Simulation summary

Calculations on MgHg7SSe7 in P3m1 with DFT (PBEsol) (remark: doubtful: two programs disagree under PBEsol) yield a volume of 28.1 Å³/atom. With DFT (r2SCAN), we obtain for BeHgMgS3 in Imm2 (under biaxial strain of -3% in the (001) plane) a volume of 20.0 Å³/atom. With hybrid DFT (HSE06), we obtain for Ti4SiO in P2/m a volume of 14.0 Å³/atom. Experimentally, GeO2 (P42/mnm) has a volume of 9.22 Å³/atom (diffraction). Calculations on GeO2 in P21/c with DFT (PBEsol) yield a volume of 15.2 Å³/atom. With HSEsol, we obtain for Pt10WMn in C2/m (remark: not the ground state) a volume of 14.8 Å³/atom. In experiments on Cr (Im-3m), the volume is 11.99 Å³/atom (diffraction). Calculations on Cr in Pm-3n with hybrid DFT (HSE06) yield a volume of 11.2 Å³/atom. Calculations on Ga4N3P in P3m1 with hybrid DFT (HSE06) yield a volume of 13.3 Å³/atom. With PET-MAD-S 1.6 (machine-learned potential), we obtain for A15 SnMo3 (under biaxial strain of +1.6% in the (110) plane) a volume of 16.9 Å³/atom. With DFT (r2SCAN), we obtain for Cd6S5Te in Cm a volume of 26.9 Å³/atom. Calculations on Mg3Ca5Si4 in P-43m with DFT (LDA) yield a volume of 25.3 Å³/atom. With PET-OMAD-S+D3(BJ) (machine-learned potential), we obtain for Ca2MgSbBi in Cmc2_1 a volume of 27.6 Å³/atom. With DFT (r2SCAN), we obtain for PtRuSc2 in P4/mmm a volume of 16.9 Å³/atom. With r2SCAN+D3(BJ)-ATM, we obtain for CsKAg2ZrS4 in P2 (-1.2% biaxial strain in the (010) plane) a volume of 27.2 Å³/atom. Calculations on CdPb2O2ICl in Cm with DFT (LDA) yield a volume of 22.3 Å³/atom. Calculations on Ga3RhCa in I4mm with PET-OMAD-S (machine-learned potential) yield a volume of 18.8 Å³/atom. Calculations on Ac2NOCl in P3m1 with DFT (PBEsol) yield a volume of 22.6 Å³/atom.